DFT (r2SCAN) gives Cu2MgO4 in I41/a a bulk modulus K of 145 GPa.

DFT (r2SCAN) gives BaPt in Fm-3m a formation energy per atom of -0.8 eV atom⁻¹.

DFT (r2SCAN) predicts that tetragonal W2Mo in I4/mmm, no. 139 has a magnetization M of 0.0 μB/atom.

DD-r2SCANH with spin-orbit coupling gives monoclinic KLaSiSe4 in P21, no. 4 a calculated band-gap energy of 3.7 eV.

DFT (r2SCAN) gives tetragonal W2Al(001) surface in P42/mnm, no. 136 a r2SCAN Ead(H2O) of -0.95 eV, a r2SCAN Ead(NH3) of -1.35 eV and a ΔEad(H2O) − ΔEad(NH3) from DFT with r²SCAN of 0.399 eV.

r2SCAN+rVV10 predicts that ZrSn2F8 in C2/m has a mean atomic volume of 17 Å3/atom.

r2SCAN+U gives Cu16Mg7TiO32 in C2 a bulk modulus K of 86 GPa.

DFT (r2SCAN) gives the (010) surface of In3AsS3 in Cm a surface energy per unit area of 0.4 J/m².

hybrid DFT (HSE06) predicts that monoclinic CaGe4O9 in C2, no. 5 has a minimum direct CB1–CB2 splitting near the CBM (HSE06, up to 5 eV) of 2.99 eV.

TASK predicts that monoclinic Na2ZnGeO4 in Pc, no. 7 has a calculated difference between the minimum direct gap and the fundamental gap with the TASK functional of 0.10 eV.

DFT (r2SCAN) gives tetragonal NdAu2Al2(112) surface in P4/nmm, no. 129 a surface energy per unit area of 1.2 J/m².

DFT (r2SCAN) predicts that orthorhombic Pr3SbO7 in Cmcm, no. 63 has an elastic shear modulus of 76 GPa and a Young's modulus of 192 GPa.

DFT (r2SCAN) gives tetragonal Hf2Ga(211) surface in I4/mcm, no. 140 a surface energy per unit area of 1.9 J/m².

DFT (r2SCAN) gives monoclinic InAlO3 in C2/m, no. 12 a crystal density of 5.35 g/cm^3, a decomposition energy (negative if stable) of 37 meV atom⁻¹ and an atomisation energy per atom of 5.45 eV atom⁻¹.

DFT (r2SCAN) gives tetragonal Sr2ZnReO6 in I4/m, no. 87 a mean atomic volume of 12 Å3/atom. Experimentally, Sr2ZnReO6 (I4/m) has a volume of 12.46 Å³/atom (diffraction).

r2SCAN+rVV10 predicts that tetragonal BaPdSb2 in P4/nmm, no. 129 has a formation energy per atom of -0.8 eV atom⁻¹.